Computed values

Q: What does DFT-PBEsol give for praseodymium aluminate [R$\bar{3}$c]?
A: The unit-cell parameter a is 5.316 Å, the unit cell dimension c is 12.84 Å, the density ρ is 6.846 g/cm³ and the mean nearest-neighbour distance is 1.992 Å.
Experimentally, PrAlO3 (R-3c) has a = 5.334, c = 12.97 Å (rhombohedral, hexagonal cell).

Task: estimate the DFT-PBEsol result for CaMnFeP2 [I-4m2] (+2% biaxial strain in the (001) plane, other dimensions held).
Answer: density of electronic states g(E) within roughly 0.2 eV on either side of the Fermi level 0.805 states/eV per atom, E(ε) − E(0) 11.40 meV/atom and mean in-plane stress σ$_{∥}$ (positive = tensile) 6.335 GPa

Task: estimate the PET-MAD-S 1.6 (machine-learned potential) result for simple hexagonal tin.
Answer: cell volume per atom 27.4 Å3/atom
In experiments on Sn (I41/amd), the volume is 27.05 Å³/atom (diffraction).

Q: What does DFT-PBEsol give for Sc2InN3 [P-3m1] (+2% uniaxial strain along [0001])?
A: The cell volume per atom is 11.9 Å3/atom.

Q: What does MACE-MPA-0 (machine-learned potential) give for AgCd$_{2}$FeO$_{4}$ [P2/m]?
A: The cell volume per atom is 13.3 Å3/atom.

Task: estimate the DFT-PBEsol result for Al3Ni [Pm-3m].
Answer: cell volume per atom 13.8 Å3/atom

Task: estimate the PBE0@PBE result for WMoO$_{6}$ [Pm] (-1.5% biaxial strain in the (001) plane).
Answer: calculated minimum direct band gap 4.395 eV

Task: estimate the GFN1-xTB (tight binding) result for InAl$_{2}$P$_{3}$ [P3m1].
Answer: Voigt–Reuss–Hill shear modulus 30.97 GPa, VRH-averaged elastic modulus E 80.88 GPa, elastic tensor component C$_{11}$ 114.3 GPa, elastic tensor component C$_{12}$ 48.32 GPa, elastic tensor component C$_{13}$ 42.62 GPa and elastic tensor component C$_{33}$ 128.7 GPa

Task: estimate the optB88-vdW result for Cu$_{3}$GeTe [Pmmm].
Answer: cell volume per atom 19.7 Å3/atom

Task: estimate the MACE-MPA-0 (machine-learned potential) result for FeNiB$_{2}$ [Amm2].
Answer: cell volume per atom 7.8 Å3/atom

Q: What does DFT-PBE give for VFe2Al [Fm-3m] (+1% biaxial strain in the (110) plane)?
A: The density ρ is 6.643 g/cm³, the mean nearest-neighbour distance is 2.473 Å, the shortest Fe nearest-neighbour distance is 2.472 Å, the maximum first-shell bond length around iron is 2.503 Å and the out-of-plane strain normal to (110) is -0.630 %.

Q: What does PET-OMAD-S (machine-learned potential) give for InGaSe2 [I222]?
A: The lowest Γ-point phonon frequency excluding acoustic modes (imaginary reported as negative) is -44.61 cm^-1.

Task: estimate the vdW-DF-cx result for NbW5IrPt [Pmm2].
Answer: ΔE$_{f}$ -0.06 eV per atom

Q: What does DFT-PBE give for CdHg5Se6 [Pm]?
A: The cell volume per atom is 30.5 Å3/atom.

Task: estimate the SCAN result for Ta$_{2}$TiMoC$_{2}$ [P3m1].
Answer: density of electronic states g(E) within roughly 0.2 eV on either side of the Fermi level 0.543 states/eV per atom

Task: estimate the PBE+U result for an atomically thin sheet of iron phosphorus trisulfide.
Answer: magnetization M 0.80 μB per atom

Task: estimate the DFT (LDA) result for K$_{2}$TaNbS$_{6}$ [P4/mmm].
Answer: Voigt–Reuss–Hill shear modulus 44.33 GPa, VRH-averaged elastic modulus E 114.7 GPa, elastic tensor component C$_{11}$ 192.2 GPa, elastic tensor component C$_{12}$ 42.98 GPa, elastic tensor component C$_{13}$ 42.98 GPa and elastic tensor component C$_{33}$ 191.8 GPa

Q: What does PET-OMat-S (machine-learned potential) give for IrNiSi$_{2}$ [Pmn2$_{1}$]?
A: The K$_{0}$ is 186 GPa.

Q: What does DFT-r2SCAN give for Mn$_{3}$BiO$_{8}$ [R$\bar{3}$m]?
A: The magnetization M is 0.67 μB per atom.

Q: What does DFT-r2SCAN give for Y2Sc3InN6 [Cm]?
A: The calculated bandgap energy is 0.91 eV.

Task: estimate the MACE-MPA-0 (machine-learned potential) result for Al$_{2}$SbAs [Pmn2$_{1}$].
Answer: K$_{0}$ 62 GPa

Task: estimate the DFT-PBE result for Fe$_{3}$Co$_{2}$Cu$_{7}$ [P$\bar{4}$m2].
Answer: magnetization M 0.96 μB per atom

Task: estimate the MEAM (force field) result for L12 PtNi$_{3}$ [Pm$\bar{3}$m] (at 8 GPa).
Answer: lowest Γ-point phonon frequency excluding acoustic modes (imaginary reported as negative) 171.0 cm^-1

Q: What does DFT-HSE06 give for Sc$_{2}$Ge$_{2}$Te$_{5}$ [P$\bar{3}$m1]?
A: The calculated bandgap energy is 1.02 eV.

Task: estimate the RPBE+D3 result for CeZn5 [P6/mmm] (-1.2% biaxial strain in the (11-20) plane).
Answer: magnetization M 0.12 μB per atom

Task: estimate the DFT-PBE result for Al$_{2}$GaNSb$_{2}$ [P3m1] (remark: doubtful: the cell isn't fully relaxed).
Answer: density of electronic states g(E) within roughly 0.2 eV on either side of the Fermi level 0.243 states/eV per atom

Task: estimate the DFT-PBE result for L21 VMn$_{2}$Al (remark: doubtful).
Answer: calculated bandgap energy 0.00 eV

Task: estimate the DFT-PBE result for InAlPSb [P3m1] (-1% biaxial strain in the (10-10) plane).
Answer: density of electronic states g(E) within roughly 0.2 eV on either side of the Fermi level 0.079 states/eV per atom, E(ε) − E(0) 1.760 meV/atom and mean in-plane stress σ$_{∥}$ (positive = tensile) -1.019 GPa

Task: estimate the PET-OMAD-S (machine-learned potential) result for inverse spinel magnesium gallate [Imma] (+0.75% uniaxial strain along [001]).
Answer: E(ε) − E(0) 0.352 meV/atom and tension-positive uniaxial stress 1.449 GPa

Task: estimate the PBE+D3(BJ) result for 3R-MoSSe [R3m] (-3% biaxial strain in the (0001) plane, other dimensions held) (remark: without LO-TO splitting).
Answer: highest phonon wavenumber at q = 0 (without LO–TO splitting) 451 cm^-1
Measurements on MoSSe (Janus 2H-type monolayer, P3m1) find a highest zone-centre phonon of 444 cm⁻¹ (monolayer, 10 K, Raman).

Task: estimate the GW (G0W0@PBE) result for half-Heusler TiCoAs (+1.5% shear strain between [001] and [110]).
Answer: calculated minimum direct band gap 2.394 eV

Q: What does DFT-HSE06 give for an atomically thin sheet of ZrSnSSe$_{3}$ (remark: doubtful: the step to a band edge, which was taken from another method's bands, may not hold here)?
A: The calculated bandgap energy is 0.18 eV.